Computed values

r2SCAN+rVV10 gives FeRu (space group Pm-3m) (remark: doubtful) a polycrystalline P-wave velocity of 6.154 km s⁻¹, a transverse elastic wave velocity in the polycrystal of 3.266 km s⁻¹ and a θD from elastic constants of 461.9 K. r2SCAN gives C2SiTa (space group P3m1) a DOS within ~0.4 eV of EF of 0.274 states/eV per atom. HSE06@PBE predicts that AlCaF6Li (LiCAF) has a calculated bandgap of 10.16 eV. Experiment gives it a band gap of 12.65 eV (single crystal, synchrotron VUV reflection and luminescence excitation spectra). HSEsol predicts that SiSn (space group Imm2) has a calculated direct gap Eg,dir of 0.264 eV. PBE predicts that AlBN2 (space group P-4m2) has a cell length a of 2.813 Å, a lattice parameter c of 4.142 Å, a density of 3.334 g/cc, an avg. NN distance rNN of 1.703 Å, a d_min(N–first shell) of 1.654 Å and a longest N–X distance (X = first-shell neighbor) of 1.850 Å. PBE predicts that a free-standing 2D crystal of S2SeTeZr2 (isotropic in-plane strain of +6%) has a strain-induced change in total energy of 61.68 meV per atom and an average in-plane stress (tensile positive) of 3.619 N/m. PBEsol gives cinnabar-type HgSe (space group P3221) (+1% biaxial strain in the (0001) plane) a calculated bandgap of 0.59 eV. When unstrained HgSe (F-43m) is measured, the band gap is 0.0 eV (zero-gap material). rev-vdW-DF2 predicts that SSnTe (space group P3m1) has a DOS within ~0.2 eV of EF of 0.343 states/eV per atom.